Calculated properties

Compound & Symmetry & System & Theory & Remark & Result & experiment \\
\hline
FeIrO4 & Cmmm & - & r2SCANh & - & calculated lowest direct bandgap 0.82 eV; crystal density 8.23 g/cm3; energy above the lowest-energy combination of other phases -3 meV atom⁻¹ & - \\
chalcopyrite BCuS2 & - & - & HSE06+D3 & - & calculated lowest direct bandgap 2.65 eV; crystal density 4.20 g/cm3; energy above the lowest-energy combination of other phases -93 meV atom⁻¹ & optical gap 3.61 eV (at an unstated temperature, by diffuse reflectance, on a powder) \\
Ba2MnGe2O7 & P-421m & - & HSE06 & - & calculated lowest direct bandgap 3.51 eV & - \\
Ba5Nb4O15 & P-3m1 & - & HSE06 & - & calculated lowest direct bandgap 4.17 eV & smallest direct gap 3.9 eV (powder, diffuse reflectance) \\
CdGaON & Pca21 & - & HSE06 & - & calculated lowest direct bandgap 1.65 eV; calculated band gap including spin-orbit coupling 1.65 eV & - \\
Zr2Se3S3 & Pm & - & HSE06 & - & calculated lowest direct bandgap 1.58 eV & - \\
GeAs4Te7 & P-3m1 & - & HSE06 & - & calculated lowest direct bandgap 0.61 eV; calculated band gap including spin-orbit coupling 0.27 eV & - \\
Cu2HgSe3SnTe & Cm & - & HSE06 & - & calculated lowest direct bandgap 0.29 eV & - \\
CaHfO6Te & P312 & - & HSE06 & - & calculated lowest direct bandgap 4.89 eV & - \\
hexagonal GaTe & P63/mmc & no spin & r2SCAN+rVV10 & - & calculated lowest direct bandgap 1.13 eV & GaTe (P63/mmc): smallest direct gap 1.45 eV (film, optical transmission) \\
O9Sr4Ta2 & P-3c1 & - & HSE06 & - & calculated lowest direct bandgap 5.79 eV & - \\
C6I6 & P2_1/c & - & HSE06 & - & calculated lowest direct bandgap 2.11 eV & - \\
CoO3Y & Pnma & non-spin-polarized & r2SCAN+rVV10 & - & calculated lowest direct bandgap 1.02 eV & - \\
double perovskite Ba2InNbO6 & - & - & HSE06 & - & calculated lowest direct bandgap 5.17 eV; calculated band gap including spin-orbit coupling 5.11 eV & - \\
AgK2NbS4 & Fddd & - & HSE06 & - & calculated lowest direct bandgap 3.06 eV & - \\
Zn3BeS4 & I-42m & - & HSE06 & - & calculated lowest direct bandgap 4.06 eV & - \\
AsS2 & C2 & - & HSE06 & - & calculated lowest direct bandgap 2.50 eV; calculated band gap including spin-orbit coupling 2.19 eV & - \\
ferroelectric LiNbO3 & - & - & HSE06 & - & calculated lowest direct bandgap 5.11 eV & smallest direct gap 4.3 eV (single crystal, 298 K, direct transition) \\
Al2GeO5 & Cmcm & - & HSE06 & - & calculated lowest direct bandgap 6.11 eV; calculated band gap including spin-orbit coupling 6.11 eV; crystal density 4.37 g/cm3; energy above the lowest-energy combination of other phases 53 meV atom⁻¹ & - \\
GaN5O14 & C2 & - & HSE06 & - & calculated lowest direct bandgap 3.72 eV; calculated band gap including spin-orbit coupling 3.71 eV & - \\
B2O6RbSb & Pmn2_1 & - & HSE06+D3 & - & calculated lowest direct bandgap 5.56 eV; calculated band gap including spin-orbit coupling 5.12 eV; crystal density 4.14 g/cm3; energy above the lowest-energy combination of other phases 25 meV atom⁻¹ & - \\
BaCuTe3Y & Cmcm & - & HSE06 & - & calculated lowest direct bandgap 1.52 eV & - \\
DyMn2O5 & Pbam & - & r2SCAN+U & 4f levels left out & calculated lowest direct bandgap 1.79 eV & - \\
CrVO4-type AlO4P & - & - & HSE06 & - & calculated lowest direct bandgap 7.42 eV & - \\
BaP8 & P-1 & - & HSE06 & - & calculated lowest direct bandgap 1.76 eV; calculated band gap including spin-orbit coupling 1.38 eV & - \\
HgMgSe4Zn2 & I-4 & - & HSE06+D3 & - & calculated lowest direct bandgap 2.01 eV; calculated band gap including spin-orbit coupling 1.88 eV; crystal density 5.74 g/cm3; energy above the lowest-energy combination of other phases 31 meV atom⁻¹ & - \\
Mo4Nd2O15 & P-1 & - & HSE06 & 4f levels left out & calculated lowest direct bandgap 4.01 eV; calculated band gap including spin-orbit coupling 3.97 eV & - \\
CaO3Te & Pnma & - & HSE06 & - & calculated lowest direct bandgap 4.71 eV & - \\
La2NiO4 & P4_2/ncm & - & r2SCAN+U & - & calculated lowest direct bandgap 2.98 eV & - \\
GaLiPo2 & I-42d & - & r2SCAN & - & calculated lowest direct bandgap 1.10 eV & - \\
3C-SiC & F-43m & - & HSE06 & - & calculated lowest direct bandgap 5.73 eV & smallest direct gap 6.0 eV (cubic, 300 K) \\
Ba5O21Yb8Zn4 & I4/m & - & HSE06 & - & calculated lowest direct bandgap 4.24 eV; crystal density 8.44 g/cm3; energy above the lowest-energy combination of other phases 16 meV atom⁻¹ & - \\